Simulation summary

crystal, space group, case, method, result, measured
CsTlIn2ICl3, Pm, at the lattice parameters of RbTlIn2ICl3, DFT (LDA), calculated direct band gap 1.966 eV, -
SiS2, P63/mmc, -, HSE12s, calculated direct band gap 1.248 eV, -
LuSc3In2F14, Imm2, -, N12-SX, calculated direct band gap 5.162 eV; optical transition energy (median) 10.15 eV, -
Mg4Sn3GeP8, P1, -, TPSSh, calculated direct band gap 2.240 eV, -
CdHgZn8Se6Te4, C2, -, r2SCANh, calculated direct band gap 1.512 eV, -
WSO6, Cmmm, -, DFT (PBEsol), calculated direct band gap 0.962 eV, -
Ca3SiO, Imma, +1% [100] uniaxial strain, GW (G0W0 from r2SCAN), calculated direct band gap 0.926 eV, "unstrained Ca3SiO (Imma): band gap = 0.87 eV (powder, diffuse reflectance)"
K5AgO2Se, P4/mmm, +1% [001] uniaxial strain, hybrid DFT (HSE06), calculated direct band gap 2.811 eV; hole effective mass (harmonic mean over directions) 2.026 m_e; strain energy 0.404 meV per atom; longitudinal stress in uniaxial tension (+) or compression (−) 0.445 GPa, -
β-quartz SiO2, -, -1.2% [0001] uniaxial strain, GW (G0W0 from PBE), calculated direct band gap 9.010 eV, "unstrained SiO2 (P42/mnm): optical gap = 8.75 eV (single crystal, 290 K, optical absorption threshold)"
CuHg2AlSe4, Cm, +1% [001] uniaxial strain, hybrid DFT (HSE06), calculated direct band gap 0.605 eV, -
ordered Zr0.5Ti0.5O2, Pmmm, +2.4% [010] uniaxial strain, DFT (LDA), calculated direct band gap 1.786 eV, "unstrained Zr0.5Ti0.5O2 (alloy, Pbcn): band gap = 3.65 eV (diffuse reflectance at room temperature)"
ordered GaP0.6As0.4, C2, +2.25% [010]/[001] shear strain, DFT (LDA), calculated direct band gap 0.963 eV, "GaP0.6As0.4 (alloy, F-43m): smallest direct gap = 2.16 eV (polycrystal, 1e+17 carriers per cm³, 300 K, electroreflectance)"
Tl2CaMn2Te4, C2/m, -, DFT (PBEsol), calculated direct band gap 1.057 eV, -
ordered RuAs1.5P0.5, Pm, -, HSE12, calculated direct band gap 1.798 eV; optical transition energy (median) 4.740 eV, -
Ga2BN3, Imm2, P = 10 GPa, DFT (r2SCAN), calculated direct band gap 3.403 eV, -
AlAs, -, -, GW (G0W0 from PBE), calculated direct band gap 2.969 eV, smallest direct gap = 3.0 eV (300 K)
PNO2F6, C2/m, P = 2 GPa, GW (G0W0 from r2SCAN), calculated direct band gap 9.729 eV, -
Zn5In2S8, I-4m2, +1.6% uniaxial strain along [110], PBEsol0, calculated direct band gap 3.138 eV, "unstrained Zn5In2S8 (P3m1): band gap = 2.88 eV (powder, diffuse reflectance)"
SnZnSe2, P3m1, -, PBEsol0, calculated direct band gap 1.559 eV, -
Cs3Rb2AuSbAs, R3m, -, DD-RSH-CAM, calculated direct band gap 1.930 eV, -
Ga3BP4, I-42m, P = 12 GPa, M06-SX, calculated direct band gap 1.694 eV, -
CS2, P42/mnm, P = 6 GPa, rVV10, calculated direct band gap 1.929 eV, -
SeOI2, P21/c, P = 1 GPa, CAM-B3LYP, calculated direct band gap 4.592 eV, -
MgPtO3, P6322, -, GW (G0W0 from r2SCAN), calculated direct band gap 4.226 eV, -